First-principles data

With PBE+D3(BJ), we obtain for AlAs3B2 (space group P-3m1) (0.5 GPa) a volume of 16 Å³ per atom.
With PBEsol, we obtain for ordered ZnS0.4Se0.4Te0.2 (space group I4mm) a volume of 20 Å³ per atom.
With PET-OMat-S (machine-learned potential), we obtain for C2WZr (space group P-6m2) (biaxial ε_∥ = +2%, (0001) plane) a volume of 12 Å³ per atom.
When NTa (P6/mmm) is measured, the volume is 11.31 Å³/atom (diffraction). Calculations on delta-NTa with PET-OMat-S (machine-learned potential) yield a volume of 11 Å³ per atom.
Calculations on Cd2Zn3Se4Te (space group Imm2) (+1.5% biaxial strain in the (001) plane) with Stillinger-Weber (force field) yield a volume of 26 Å³ per atom.
With PBE, we obtain for Au2Ge2S5 (space group P-3m1) a volume of 19 Å³ per atom.
In the lab, NiO4W (P2/c) shows a volume of 10.65 Å³/atom (diffraction). Calculations on wolframite NiO4W (magnetic ordering: ferromagnetic) with PBE yield a volume of 11 Å³ per atom.
With PBEsol, we obtain for N2Pb2Zn (space group I4/mmm) a volume of 18 Å³ per atom.